Simulation summary

Calculations on Hf2SnPtSe8 in P3m1 with r2SCAN+rVV10 yield a reciprocal of the direction-averaged inverse hole effective mass of 1.089 m_e.
Calculations on L1₁-ordered CuPt (+4.5% biaxial strain in the (11-20) plane) with r2SCAN (remark: without LO-TO splitting) yield a highest Γ-point phonon frequency of 185 cm-1.
With PBEsol, we obtain for Fe3Pd2 in I4/mmm a D_calc of 9.903 g/cc, a mean nearest-neighbour distance of 2.488 Å and a mean Fe–neighbor distance (8 nearest neighbors) of 2.479 Å.
Calculations on Bi2AgBa2Li in P-6m2 with PBEsol yield a bulk modulus B_0 of 35 GPa.
Calculations on V2Hf3CN4 in P3m1 with r2SCAN yield a magnetization M of 0.3 μB per atom.
Calculations on B3N2P in C222 with HSE06 yield a calculated E_g (direct) of 2.400 eV.
With r2SCAN, we obtain for In2LaRbCl6 in R3 (-0.8% biaxial strain in the (10-10) plane) (remark: without LO-TO splitting) a highest Γ-point phonon frequency of 243 cm-1.
With SevenNet-l3i5 (machine-learned potential), we obtain for Hf3Nb5Ru4 in I4/mmm (-2% uniaxial strain along [001]) (remark: without LO-TO splitting) a highest Γ-point phonon frequency of 167 cm-1.
With LDA, we obtain for Ba4Tl3InBiAs3 in Cm (remark: doubtful: it includes the strain energy of another functional's geometry) a formation energy of -0.7 eV/atom.
With SevenNet-0 (machine-learned potential), we obtain for MoVNb2 in Fm-3m a lowest optical-branch frequency at the BZ center (negative for an imaginary mode) of 51.22 cm-1.
With SOGGA, we obtain for Au3In in I4/mmm a mean atomic volume of 18 Å³ per atom. Experiment gives Au3In (Pmmn) a volume of 17.98 Å³/atom (diffraction).
With PBEsol, we obtain for AuCs2F in Cmcm a lowest optical-branch frequency at the BZ center (negative for an imaginary mode) of -51.74 cm-1.
Calculations on TiNbVW in F-43m (+1.5% biaxial strain in the (001) plane) with r2SCAN (remark: without LO-TO splitting) yield a highest Γ-point phonon frequency of 234 cm-1.
With PET-MAD-S 1.6 (machine-learned potential), we obtain for TaVWSi6 in Fmm2 a Voigt–Reuss–Hill shear modulus of 149.1 GPa, a polycrystalline Young's modulus (Hill) of 348.9 GPa, a polycrystalline Poisson's ratio ν (Hill average) of 0.170, a v_L (polycrystal) of 6.824 km/s, a transverse acoustic velocity v_T in polycrystalline form of 4.302 km/s and a θ_D^el of 593.7 K.
Calculations on Cu4NiTa in F-43m (on the lattice of TaPtCu4) with SevenNet-l3i5 (machine-learned potential) (remark: without LO-TO splitting) yield a highest Γ-point phonon frequency of 365 cm-1.
Calculations on ZnPtBa in P63/mmc with r2SCAN-L yield a mean atomic volume of 26 Å³ per atom.
With PBEsol, we obtain for Sn2Si3 in Cm a density of electronic states g(E) within roughly 0.4 eV on either side of the Fermi level of 0.111 states/eV per atom.
With PBEsol, we obtain for MoRb3O3F3 in R3 a static dielectric constant of 8.
Calculations on tin sesquioxide in C2/m (+2% biaxial strain in the (001) plane, other dimensions held) with MACE-MPA-0+D3(BJ) (machine-learned potential) (remark: without LO-TO splitting) yield a highest Γ-point phonon frequency of 568 cm-1.
Calculations on YbCs2Cl4 in I4/mmm with PET-OMat-S (machine-learned potential) yield a formation energy of -2.1 eV/atom.
Calculations on AlIn4Sb5 in I-4m2 (+1.5% shear strain between [110] and [001]) with r2SCAN yield a strain-induced change in total energy of 0.744 meV/atom and a τ_shear of 0.468 GPa.
With HSE06, we obtain for Pd3O8 in R-3 a mean atomic volume of 11 Å³ per atom.
With r2SCAN, we obtain for stannite Cu2HgGeS4 in I-42m (-1.5% uniaxial strain along [110]) (remark: without LO-TO splitting) a highest Γ-point phonon frequency of 376 cm-1.
Calculations on SnAlPd in F-43m with LDA yield a calculated bandgap energy of 0.0 eV.
With PBEsol, we obtain for Ti2ZrTaN4 in Pmm2 (remark: without LO-TO splitting) a highest Γ-point phonon frequency of 694 cm-1.
Calculations on NbZn2 in P6/mmm with HSE06 yield a formation energy of 0.0 eV/atom.
Calculations on HgK2SiS2Se2 in C2 with PBEsol yield a static dielectric constant of 13.
With PBEsol, we obtain for Mg6SO3Se2 in P1 a formation energy of -1.8 eV/atom.
Calculations on Ni2Co2GeSi in P4mm (on the lattice of Pd2Ni2GeSi) with MACE-MPA-0 (machine-learned potential) (remark: without LO-TO splitting) yield a highest Γ-point phonon frequency of 329 cm-1.
Calculations on Ca2PtGaO6 in R-3 (at 16 GPa) with PBEsol (remark: without LO-TO splitting) yield a highest Γ-point phonon frequency of 813 cm-1.
With HSE06, we obtain for NbTiGe in I4/mmm an elastic stiffness coefficient c33 of 339.4 GPa, an elastic stiffness coefficient c44 of 74.00 GPa, a polycrystalline Poisson's ratio ν (Hill average) of 0.293, a v_L (polycrystal) of 6.218 km/s, a transverse acoustic velocity v_T in polycrystalline form of 3.363 km/s and a θ_D^el of 441.5 K.
Calculations on CdRu2V in Fm-3m (at 10 GPa) with HSE06 yield a calculated bandgap energy of 0.0 eV.